First-principles data

orthorhombic cobalt gallate (space group Imma); rev-vdW-DF2; volume: 10.4 Å³ per atom
mullite-type Fe4Bi2O9; BEEF-vdW; volume: 14.2 Å³ per atom [experiment: volume 13.43 Å³/atom (diffraction)]
ottemannite Sn2S3 (space group Pnma); PBE; volume: 25.5 Å³ per atom [experiment: volume 23.28 Å³/atom (diffraction)]
cementite (Fe3C) (space group Pnma); vdW-DF3-opt2; volume: 9.2 Å³ per atom [experiment: volume 9.69 Å³/atom (280 K, diffraction)]
argutite (germanium oxide); LDA; volume: 9.2 Å³ per atom [experiment: volume 9.20 Å³/atom (diffraction)]
tetragonal silver gallium telluride (space group I-42d); PBE; volume: 31.6 Å³ per atom [experiment: volume 29.51 Å³/atom (diffraction)]
LaOBr (space group P4/nmm); HSEsol; volume: 20.8 Å³ per atom [experiment: volume 21.31 Å³/atom (diffraction)]
rhombohedral boron subphosphide (space group R-3m); r2SCANh; volume: 8.7 Å³ per atom
DyAs (space group Fm-3m); vdW-DF3-opt2; volume: 24.0 Å³ per atom [experiment: volume 24.14 Å³/atom (diffraction)]
alpha-magnesium orthosilicate; PBE; volume: 10.7 Å³ per atom [experiment: volume 10.37 Å³/atom (295 K, diffraction)]
rock-salt MgS (space group Fm-3m); r2SCAN; volume: 17.5 Å³ per atom [experiment: volume 17.61 Å³/atom (diffraction)]
mullite-type Mn2BiO5; revTPSS; volume: 11.5 Å³ per atom [experiment: volume 11.59 Å³/atom (diffraction)]
L12 scandium trialuminide (space group Pm-3m); BEEF-vdW; volume: 17.2 Å³ per atom
vanadium aluminum carbide MAX phase; RPBE; volume: 12.2 Å³ per atom
monoclinic nickel thiophosphate (space group C2/m); LDA; volume: 16.9 Å³ per atom
cubic Ir2Gd (space group Fd-3m); PBE; volume: 18.4 Å³ per atom [experiment: volume 17.93 Å³/atom (diffraction)]
zirconium nickel tin half-Heusler; RPBE; volume: 19.8 Å³ per atom [experiment: volume 19.04 Å³/atom (diffraction)]
cubic yttrium platinum antimonide (space group F-43m); MS2; volume: 23.4 Å³ per atom [experiment: volume 23.05 Å³/atom (diffraction)]
C14 Mn2Sc; PBEsol; volume: 13.4 Å³ per atom
orthorhombic Sr2Si5N8 (space group Pmn2_1); optB86b-vdW; volume: 12.2 Å³ per atom
chalcopyrite zinc silicon arsenide; BLYP; volume: 23.4 Å³ per atom
rhombohedral rhenium(III) chloride (space group R-3m); rVV10; volume: 25.5 Å³ per atom [experiment: volume 26.13 Å³/atom (diffraction)]
pyrite-type osmium ditelluride; r2SCANh; volume: 22.0 Å³ per atom [experiment: volume 21.81 Å³/atom (diffraction)]
cubic MnFe2Si (space group Fm-3m); PET-OMat (a learned potential that was trained on PBE), at its own relaxed structure and not DFT's; volume: 10.8 Å³ per atom [experiment: volume 10.92 Å³/atom (diffraction)]
sulvanite-type copper niobium selenide; r2SCAN; volume: 22.7 Å³ per atom
cubic NiSc (space group Pm-3m); PBEsol; volume: 15.2 Å³ per atom [experiment: volume 15.94 Å³/atom (diffraction)]
Cd2SnO4 (space group Pbam); revPBE; volume: 13.5 Å³ per atom [experiment: volume 12.51 Å³/atom (diffraction)]
Nb3Se5Cl7 (space group P21/m); PBEsol; volume: 25.9 Å³ per atom [experiment: volume 24.81 Å³/atom (diffraction)]
lacunar spinel V4GaS8 (space group F-43m); PBEsol; volume: 16.5 Å³ per atom [experiment: volume 17.34 Å³/atom (diffraction)]
hexagonal Gd5Si3 (space group P6_3/mcm); MACE-MPA-0 (a learned potential that was trained on PBE), at its own relaxed structure and not DFT's; volume: 25.4 Å³ per atom [experiment: volume 25.19 Å³/atom (diffraction)]
tetragonal Hf3Si2 (space group P4/mbm); revTPSS; volume: 17.6 Å³ per atom
Ni3S4 (space group Fd-3m); RPBE; volume: 15.6 Å³ per atom [experiment: volume 15.10 Å³/atom (diffraction)]